Computed values

At the HSE06@PBE level, a sheet of beta-GaSe (P63/mmc) (2 layers) shows a CBM depth below vacuum of 3.64 eV. When GaSe (phase not stated) is measured, the electron affinity is 3.35 eV.
According to PBEsol, a Si_Nb^{0} center in orthorhombic Ti3NbC2Si2 (Pmm2) (32-atom cell) has a maximum change in position of a host atom of 0.280 Å.
According to PBEsol, cubic ordered Ba0.25Sr0.75 (Fm-3m) has a mean density of states in a window of roughly ±0.4 eV centred on EF of 1.371 states/eV per atom, a polycrystalline shear modulus in the Voigt-Reuss-Hill approximation of 6.50 GPa, a Young's modulus (Voigt–Reuss–Hill average) of 16.45 GPa, an enthalpy of mixing ΔH_mix with respect to pure Im-3m barium and Im-3m strontium of 4.795 meV per atom and a Poisson's ratio (Voigt–Reuss–Hill average) of 0.267.
At the PBE+D3(BJ) level, monoclinic BiSb3Te6 (Pm) shows a lattice parameter a of 7.455 Å, a unit cell dimension b of 4.299 Å, a c lattice constant of 10.30 Å, a volumetric mass density of 6.945 g/cm³, a mean nearest-neighbor separation of 3.030 Å and an angle between the a and c axes of the conventional cell of 104.0 degrees.
At the PBE level, a Co_Pt center (next to 1 Al, 3 P and 4 Ti) in rhombohedral AlPt2Ti2P (R3m) (1 in 8) shows a substitution energy E_sub of 0.67 eV.
According to PBE+D3(BJ), monoclinic Sn2HfS2Se4 (Cm) has a cell volume per atom of 24.4 Å3/atom.
According to PBE, the (10-10) surface of hcp Hf (P63/mmc) (16.6 Å film) has a vacuum work function of 3.90 eV. As measured, Hf (P63/mmc) has a work function of 3.53 eV (thermionic).
According to SCAN, a Vac_V^{0} center in monoclinic VPO5 (vanadyl phosphate) (C2/m) (28-atom cell, from the pure elements) (remark: doubtful: it includes the strain energy of another functional's geometry) has an energy of formation of 12.89 eV.
At the PW91 level, monoclinic Cd6TeSSe4 (Cm) (remark: doubtful: it includes the strain energy of another functional's geometry) shows an enthalpy of formation of -0.59 eV atom⁻¹.
According to PBE, a neutral B vacancy (site 2 of 4) in WFe2B3 (Amm2) (36-atom cell, from the pure elements) has an energy of formation of 0.81 eV.
According to PBEsol, the (010) surface plane of orthorhombic Ge5Si (Imm2) (6.0 Å film, hydrogen-capped) has a VBM depth below vacuum of 4.67 eV.
At the CHGNet 0.3.0 (machine-learned potential) level, the (001) surface of CoNiAs2 (Pnnm) (7.2 Å film) shows a specific surface energy of 0.82 J m⁻².
At the LDA level, vanadium incorporated on the tungsten sublattice (next to 3 S and 3 Se) in trigonal ordered WS0.5Se1.5 (P3m1) (1 in 8) (remark: doubtful: it includes the strain energy of another functional's geometry) shows a substitution energy E_sub of -0.28 eV.
According to PBEsol, monoclinic ordered Sc0.75Al0.25N (P21/m) has a minimum distance between any two atoms of 2.094 Å.
At the vdW-DF-cx level, a 2D sheet of orthorhombic ordered W0.5Mo0.5Se2 (Pmma) (2 layers) shows a VBM depth below vacuum of 5.13 eV.
According to PET-OMat-S+D3(BJ) (machine-learned potential), monoclinic Al2In4P3As3 (Cm) has a cell volume per atom of 25.0 Å3/atom.
According to PBE, the (001) surface plane of rock-salt chromium monotelluride (11.4 Å film) has a vacuum work function of 4.28 eV.
According to PBE, the (100) surface plane of orthorhombic PbBa (Cmcm) (7.9 Å film) has a mean density of states in a window of roughly ±0.2 eV centred on EF of 0.927 states/eV per atom.
At the vdW-DF-cx level, the (100) surface of BaLi2GeS4 (I-42m) (16.7 Å film) shows a VBM depth below vacuum of 5.97 eV.
According to PBE, a Ge_Si^{0} center (site 7 of 7) in monoclinic ordered Ge0.3Si0.7 (Cm) (30-atom cell, Si-rich) has an energy of formation of -0.02 eV.
At the r2SCAN+D3(BJ) level, a V_Hf^{0} center (7-fold site) in monoclinic CdHfO3 (cadmium hafnate) (Cm) (30-atom cell, from the pure elements) (remark: doubtful: it includes the strain energy of another functional's geometry) shows an energy of formation of 14.30 eV.
At the PBE level, a neutral Cu-on-Ag antisite in Na2AgCuO4 (Pm) (under +0.5% of biaxial strain in the (100) plane (on the ordered crystal's own axes), 32-atom cell) shows a mean radial displacement of the defect's first coordination shell (positive outward) of -0.145 Å and a maximum change in position of a host atom of 0.165 Å.
At the HSE06+D3(BJ)-ATM level, the (100) surface of Ga5P2As2Sb (Imm2) (8.0 Å film) shows a computed minimum direct band gap of 1.469 eV.
At the LDA level, orthorhombic CoMnSi (Pnma) shows a mean density of states in a window of roughly ±0.4 eV centred on EF of 0.930 states/eV per atom, a spin polarization ratio near the Fermi energy of -1.68 % and a maximum spin magnetic moment on a single atom of 2.112 μB. In the lab, it shows an ordered moment of 2.6 μB (for Mn, at 4.2 K, by neutron diffraction).
According to PBEsol, the (110) surface of Y2Sc3N5 (I4/mmm) (7.0 Å film) has a specific surface energy of 1.10 J m⁻².
According to RPBE, tetragonal Bi3MgLi4 (I4/mmm) (remark: doubtful: the cell and its end members may not have kept one structure) has an excess enthalpy over a mechanical mixture of P4/mmm LiBi and P4/mmm LiMg of -24.79 meV per atom.
According to SCAN, a V_W^{0} center (site 1 of 2) in monoclinic ordered W0.75Mo0.25Si2 (P2/m) (24-atom cell) has a mean density of states in a window of roughly ±0.4 eV centred on EF of 0.128 states/eV per atom.
According to r2SCAN, Ga substituting for Ge (next to 6 Ge, 2 Ti and 4 W) in WTiGe2 (Pmm2) (25% Ga) has a lattice parameter a of 3.087 Å, a unit cell dimension b of 4.172 Å, a c lattice constant of 4.856 Å, a ⟨d⟩ from the doped site to its 12 NNs of 2.822 Å and a lattice volume change on a per-atom basis of -0.214 %.
At the PBE+D3(BJ) level, the (001) surface plane of orthorhombic sodium tetrafluoroborate (3.5 Å film) (remark: doubtful: it includes the strain energy of another functional's geometry) shows a specific surface energy of 0.22 J m⁻².
At the PBE level, the (100) surface plane of orthorhombic WVN2 (Imm2) (8.5 Å film) shows a mean nearest-neighbor separation of 2.059 Å, a height difference between the highest and lowest nuclei in the film of 6.881 Å and a minimum distance between any two atoms of 1.974 Å.
According to PBEsol, a Cu_i^{0} center in fcc copper (27-atom cell) has a maximum change in position of a host atom of 0.334 Å.
At the LDA level, trigonal AlGaInAs3 (P3m1) shows a bulk modulus K of 70 GPa.